First-principles data

rhombohedral NaLuSb$_2$O$_6$ [R3] | LDA | computed energy gap 2.0 eV
monoclinic Ta$_{10}$PdPt [C2/m] | r2SCAN | computed energy gap 0.0 eV
monoclinic W$_2$SeS$_2$Te [Cm] | SCAN | computed energy gap 0.5 eV
hexagonal Sc$_3$Ru$_3$Ge$_2$Si [P-62m] | HSE06 | computed energy gap 0.0 eV
rhombohedral Ca$_2$PtSe [R-3m] | evGW0@r2SCAN | computed energy gap 1.6 eV
half-Heusler HfPtGe [F-43m], +3.6% strain applied along the [001] axis | DD-PBE0 | computed energy gap 1.3 eV
NaLaAuSb [F-43m] | HSE06 | computed energy gap 0.4 eV
tetragonal HfTaNb [I4mm] | r2SCAN | computed energy gap 0.0 eV
monoclinic Sr$_2$CaWO$_6$ [C2/m] | PBEsol | computed energy gap 3.0 eV [observed: Sr2CaWO6 (P21/c): band gap = 3.6 eV (powder, diffuse reflectance)]
rhombohedral zinc silicon nitride [R3m], sheared by +2.25% between the [1-100] and [0001] axes | PBEsol+D3(BJ) | computed energy gap 0.8 eV
cubic TaIrSi [F-43m], -1.5% strain applied along the [111] axis | DSH | computed energy gap 1.3 eV
rhombohedral Al$_5$PBi$_2$Sb$_2$ [R3m], +0.8% equibiaxial strain in (0001) | HISS | computed energy gap 0.8 eV